DFT results

## C10H8Br2F2Sb2Pt (space group P-1)
rVV10 results
polycrystalline shear modulus in the Voigt-Reuss-Hill approximation: 6.10 GPa
polycrystalline Young's modulus (Hill): 16.33 GPa
ν (Hill average): 0.339

## MgCd3Hf4N8 (space group C2), on the lattice of MgZn3Hf4N8
DFT-PBEsol results
remark: doubtful
mh* (harmonic average over directions): 1.399 mₑ

## Ce3Pt4Ge2Si2 (space group Immm), at 6 GPa
DFT-HSE06 results
calculated E_gap: 0.00 eV

## NbSe2 (space group Pa-3)
DFT (LDA) results
V/N: 20.9 Å³ per atom
expt.: NbSe2 (P-6m2): volume = 22.24 Å³/atom (diffraction)